DFT results

* lithium tetraselenophosphate (Li3PSe4) in P-43m, #215: DD-r2SCANH with spin-orbit coupling DD-r2SCANH minimum direct gap minus fundamental gap 0.05 eV
* Cs3LiSn4 in Cmcm: HSE06 hybrid DFT calculated Eg^dir 1.31 eV
* Sn24K5Cs19 in F-43m, #216: HSE06 hybrid DFT calculated Eg 1.02 eV
* KSiB3 in R-3m, #166: HSE06 hybrid DFT calculated Eg 3.21 eV
* OsSbAs in Pmn21: r2SCAN meta-GGA volume per atom 19.3 Å^3/atom
* CrMn2O6 in P42/mnm, #136: DFT (PBE) E_f -1.74 eV/atom
* Ni2Sm4CaB6 in R-3m, #166: r2SCAN meta-GGA E_f -0.45 eV/atom
* PtGdGe in P-6m2, #187: the Hubbard-I limit (on PBEsol, with multiplets scaled to measurement) valence state of the f-block ion (Hubbard-I limit) 3, Hubbard-I excitation energy for fⁿ → fⁿ⁺¹ + valence-band hole 4.9 eV
* Ag3CsS2 in P-3m1, #164: HSEsol net magnetization 0.00 μB per atom
* HgBa2As2 in Ibam, #72: HSE06 hybrid DFT calculated Eg 0.82 eV
* TiLi2S2 in P-3m1, #164, double counting: fixed, kelvin: 600: PBEsol+DMFT at 600 K with a fixed double counting, paramagnetic largest screened local moment along one axis from paramagnetic DMFT 1.8 μB, largest instantaneous local magnetic moment along one axis from DMFT 2.09 μB
* SrNaP in P-62m, #189: r2SCAN meta-GGA mass per unit volume 3.09 g/cc, ΔE vs. competing phases -81 meV/atom, E_coh 3.07 eV/atom